Simulation summary

TiGe$_3$C$_4$ [R3m]
functional: DFT (PBEsol)
c$_{13}$: 77.34 GPa
c$_{33}$: 376.3 GPa
c$_{44}$: 61.07 GPa
Poisson's ratio (Hill): 0.268
longitudinal sound speed in the polycrystalline material: 7.593 km/s
transverse elastic wave velocity in the polycrystal: 4.273 km/s

Ag3VTe4 [P-43m], -1% biaxial strain in the (110) plane
functional: PET-OMat-S (machine-learned potential)
atomic volume: 34.0 Å³ per atom

GeSn3O8 [C2/m]
functional: DFT (r2SCAN)
calculated band gap E$_g$: 1.71 eV

PdCuAl2 [Fm-3m]
functional: vdW-DF2
N(E) within ~0.2 eV of E$_F$: 0.213 states/eV per atom
average band velocity magnitude at E$_F$: 12.24 10⁵ m/s

ScSeO$_3$Cl [P2$_1$/m]
functional: DFT (PBEsol)
remark: doubtful
CBM effective mass: 1.52 m_e

HfFe$_4$Pd [F-43m]
functional: WC
ΔH$_f$: -0.24 eV/atom

CdIn$_2$SnAs$_4$ [I-42m]
functional: DFT (LDA)
calculated band gap E$_g$: 0.00 eV

Mg$_2$SnPbS$_2$Se$_2$ [Cm]
functional: hybrid DFT (HSE06)
average nearest-neighbor distance around Pb (CN = 6): 3.031 angstrom
average nearest-neighbor distance around Sn (CN = 6): 2.998 angstrom

Cu$_2$HgSiSe$_2$S$_2$ [Fmm2]
functional: PBEsol+SOC
remark: doubtful: it includes the strain energy of another functional's geometry
ΔH$_f$: -0.35 eV/atom

ordered Cd$_{0.25}$Zn$_{0.75}$Te [P-43m]
functional: SCAN
atomic volume: 29.8 Å³ per atom

ScWO$_4$ [Cmmm]
functional: PBEsol+U
remark: doubtful: the cells may be in different spin or electronic states, so their differences needn't come from the stated change
N(E) within ~0.2 eV of E$_F$: 0.366 states/eV per atom

CGe$_2$Pb$_5$ [I-42m]
functional: DFT (r2SCAN)
N(E) within ~0.4 eV of E$_F$: 0.238 states/eV per atom
Γ-point frequency of the computational cell's topmost phonon branch: 440.9 1/cm

Ag$_2$ZnSiS$_4$ [I-4], +1.6% uniaxial strain parallel to [110]
functional: hybrid DFT (HSE06)
average lateral strain: -0.569 %

AlSiTe [R-3m]
functional: rev-vdW-DF2
c$_{13}$: 10.86 GPa
c$_{33}$: 42.04 GPa
c$_{44}$: 13.02 GPa
Poisson's ratio (Hill): 0.227

CaBe [Pmma]
functional: mBEEF
remark: doubtful: it includes the strain energy of another functional's geometry
mixing energy relative to Be and Ca in the P63/mmc structure: 313.1 meV per atom

SnGe [P3m1], +0.75% biaxial strain in the (11-20) plane
functional: MACE-MPA-0+D3(BJ) (machine-learned potential)
wavenumber of the lowest-lying optical phonon at the Brillouin zone centre (negative if imaginary): 35.16 1/cm

beta-zirconium monosilicide [Cmcm]
functional: DFT (LDA)
atomic volume: 16.9 Å³ per atom
measured: volume 17.49 Å³/atom (diffraction)

Al$_3$BN$_4$ [P-43m]
functional: PBEsol+SOC
atomic volume: 9.2 Å³ per atom

BaPt$_3$P [P4mm], in the unit cell of SrPt$_3$P
functional: DFT (PBEsol)
phonon contribution to the basal-plane electrical resistivity at 300 K: 50.90 μΩ·cm
ρ$_{ph}$(300 K) along c: 25.39 μΩ·cm
λ$_e$-ph: 0.759
electron mean free path (EMFP) at 300 K: 5.094 nm

ordered Sc$_{0.5}$Al$_{0.5}$N [P3m1]
functional: rSCAN
remark: doubtful
CBM effective mass: 0.80 m_e

hexagonal zinc sulphide
functional: hybrid DFT (HSE06)
wavenumber of the lowest-lying optical phonon at the Brillouin zone centre (negative if imaginary): 72.58 1/cm

MnPd$_5$ [P-62m], +2.25% shear deformation between [1-100] and [11-20]
functional: PET-OMat-S (machine-learned potential)
remark: not the ground state; without LO-TO splitting
highest Γ-point phonon frequency: 207 1/cm

platinum diantimonide (PtSb$_2$) [Pnnm]
functional: SCAN+rVV10
N(E) within ~0.2 eV of E$_F$: 0.196 states/eV per atom

CsBeAs [P4/nmm]
functional: WC
atomic volume: 25.7 Å³ per atom